TlAgSe2 (P-31m): calculated and measured properties

Volume
- measured: 28.01 Å³/atom (diffraction)
- calculated, revTPSS: 27.9 Å³/atom
- calculated, rVV10: 29.75 Å³/atom
- calculated, r²SCAN: 28.27 Å³/atom
- calculated, rev-vdW-DF2: 28.41 Å³/atom
- calculated, PBE0: 43.06 Å³/atom
- calculated, vdW-DF3-opt2: 28.2 Å³/atom
- calculated, PBE: 29.39 Å³/atom
- calculated, AM05: 27.71 Å³/atom
- calculated, HSE06: 28.19 Å³/atom
- calculated, PBEsol: 27.27 Å³/atom
- calculated, BEEF-vdW: 30.72 Å³/atom
- calculated, MS2: 27.62 Å³/atom
- calculated, PBE+D3: 27.78 Å³/atom
- calculated, optB86b-vdW: 28.22 Å³/atom

Lattice constant c
- measured: 8.25 Å (diffraction)
- calculated, BEEF-vdW: 7.639 Å
- calculated, PBEsol: 7.325 Å
- calculated, OFR2: 7.335 Å
- calculated, vdW-DF-cx: 7.473 Å
- calculated, HSE06+D3: 7.307 Å
- calculated, HSE06: 7.324 Å
- calculated, revTPSS: 7.379 Å

Lattice constant a
- measured: 9.7 Å (298 K)
- calculated, HSE06+D3: 10.03 Å
- calculated, PBEsol: 10.17 Å
- calculated, revTPSS: 10.24 Å
- calculated, OFR2: 10.19 Å
- calculated, HSE06: 10.33 Å
- calculated, vdW-DF-cx: 10.12 Å
- calculated, BEEF-vdW: 10.56 Å